Calculated properties

DFT (r2SCAN) run on cubic ThMg intermetallic in Pm3̄m, (2 1 0) facet finished: surface energy = 1.12 J/m^2
HSE06, on the structure from r2SCAN, of the electrons alone, at long wavelengths run on orthorhombic calcium titanium oxide CaTi₂O₅ in Cmcm finished: HSE06 birefringence = 0.057, refractive index from the HSE06 hybrid functional = 2.152
DFT (r2SCAN) run on Zr₂BS MAX phase finished: shear elastic modulus = 108 GPa, Young's modulus = 260 GPa
DFT (r2SCAN) run on Fe5Si in P-3m1, (10-14) surface finished: work function Φ = 4.12 eV
DFT (r2SCAN) run on perovskite SrIrO₃ finished: bulk modulus = 190 GPa [experimental value: bulk modulus 187.1 GPa]
DFT (r2SCAN) run on Cs4BaF6 in R-3c finished: computed Eg^dir = 6.33 eV
Boltzmann equation in r2SCAN+rVV10, with Hg's mass set to 112.4 run on tetragonal silver mercury tin telluride Ag₂HgSnTe₄ in I4̄2m, temperature: 300, mass of: Hg, mass: 112.4 (remark: without scattering by electrons) finished: b-axis lattice thermal conductivity at room temperature (BTE, r2SCAN) with the atomic mass of one element changed = 0.77 W/mK, c-axis lattice thermal conductivity at room temperature from the Boltzmann transport equation in r2SCAN with the atomic mass of one element altered = 0.73 W/mK
DFT (r2SCAN) run on tetragonal barium copper selenide BaCu₂Se₂ in I4/mmm finished: bulk modulus = 62 GPa